Computed values

crystal	space group	system	functional	remark	result	experiment
IrNi4	No. 71	-	PBEsol	-	average volume per atom 11 Å^3/atom	-
Mg2CdZnS4	No. 8	-	rVV10	-	electron effective mass m* 0.19 mₑ	-
Sn2TeS6	P-31m	-	rev-vdW-DF2	-	B0 32 GPa	-
LaIrAg	Imma	-	r2SCAN+SOC	-	density of states N(E) averaged over approximately EF ± 0.2 eV 0.487 states/eV per atom	-
Ta2Ag	No. 69	-	PET-MAD-S 1.6 (machine-learned potential)	doubtful: it relaxed to a cell whose proportions differ from the given one's by over 8%	B0 156 GPa	-
ScPdLiAl	No. 119	-	HSE06	-	elastic stiffness coefficient c44 60.65 GPa; VRH Poisson's ratio 0.288; polycrystalline longitudinal sound velocity 5.745 km s⁻¹; polycrystalline shear wave velocity 3.134 km s⁻¹; Debye temperature (elastic) 412.9 K	-
Cu3AgIn5	No. 119	-	PET-OMat-S (machine-learned potential)	-	B0 58 GPa	-
YScC3N6	Cm	-	vdW-DF-C09	-	formation energy per atom -1.0 eV/atom	-
Ir4As4Te3Se	R3	-	HSE06	doubtful	electron effective mass m* 0.37 mₑ	-
Sc4MnPd2Zn	No. 166	-	LDA	doubtful: it includes the strain energy of another functional's geometry	formation energy per atom -0.5 eV/atom	-
ZrMoSn2S8	No. 12	-1.2% [100] uniaxial strain	r2SCAN	-	density of states N(E) averaged over approximately EF ± 0.4 eV 0.427 states/eV per atom; strain-induced change in total energy 0.909 meV atom⁻¹; uniaxial tensile stress (negative in compression) -0.925 GPa	-
CdVO3	No. 140	-	r2SCAN	-	magnetization M 0.2 μB per atom	CdVO3 (Pnma): net moment 0.2 μB/atom (roughly, at 2 K, by SQUID magnetometry, on a polycrystal)
V4GaGe	No. 123	-	PET-MAD-S 1.6 (machine-learned potential)	-	formation energy per atom -0.3 eV/atom	-
cadmium dolomite (MgCdC2O6)	-	-4.5% [11-20] uniaxial strain	HSE06	doubtful	electron effective mass m* 0.97 mₑ	-
K2AlGaS4	C2	on the lattice of Rb2AlGaS4	HSE06	-	calculated bandgap 4.0 eV	-
K2Na2PoSe	No. 129	-	PBEsol	-	electron effective mass m* 0.18 mₑ	-
C2H3AgClN	No. 11	-	r2SCAN+D3(BJ)	-	formation energy per atom -0.1 eV/atom	-
manganese monotelluride	No. 194	biaxially strained by +2% in the (0001) plane, cell otherwise fixed	r2SCAN	-	magnetization M 0.0 μB per atom	-
Pd2C	No. 140	-	HSE06	doubtful	formation energy per atom 0.9 eV/atom	-
Sn2ZnN	P63/mmc	-	MS0	-	average volume per atom 18 Å^3/atom	-
ScPtAuCu	No. 47	(001) biaxial strain, ε = +0.75%	PBEsol+SOC	-	density of states N(E) averaged over approximately EF ± 0.2 eV 0.692 states/eV per atom; average vF 3.318 10⁵ m/s	-
Ti2VIr2CoAl2	No. 23	-	PET-OMat-S (machine-learned potential)	-	average volume per atom 14 Å^3/atom	-
BaSrSc4O8	No. 162	-	PBEsol	-	B0 86 GPa	-
AuIn3As2Se2	No. 115	-	LDA	-	formation energy per atom -0.2 eV/atom	-
tetragonal hafnium(IV) oxide	-	-	rev-vdW-DF2	-	electron effective mass m* 0.78 mₑ	-
Ti3NbC2N2	R3m	-4.5% uniaxial strain along [11-20]	HSE06	-	calculated bandgap 0.0 eV	-
PtCu3	P4/nmm	-2.4% biaxial strain in the (001) plane	r2SCAN	-	density of states N(E) averaged over approximately EF ± 0.2 eV 0.486 states/eV per atom; mean in-plane stress (negative in compression) -2.936 GPa	-
SrAgIn	No. 189	-	HSE06	-	formation energy per atom -0.4 eV/atom	-
CHN	No. 107	at p = 2 GPa	HSE06+D3	-	cell parameter a 4.043 Å; c lattice constant 4.190 Å; mass density 1.310 g cm⁻³; average nearest-neighbor distance ⟨dNN⟩ 1.105 Å	-
LiPt4PdSb	P4/mmm	-	optB86b-vdW	-	calculated bandgap 0.0 eV	-
Rh3NiCu2	No. 99	-	r2SCAN	-	average volume per atom 13 Å^3/atom	-
CsZn4Bi2As	P4/mmm	-	AM05	-	density of states N(E) averaged over approximately EF ± 0.2 eV 0.274 states/eV per atom	-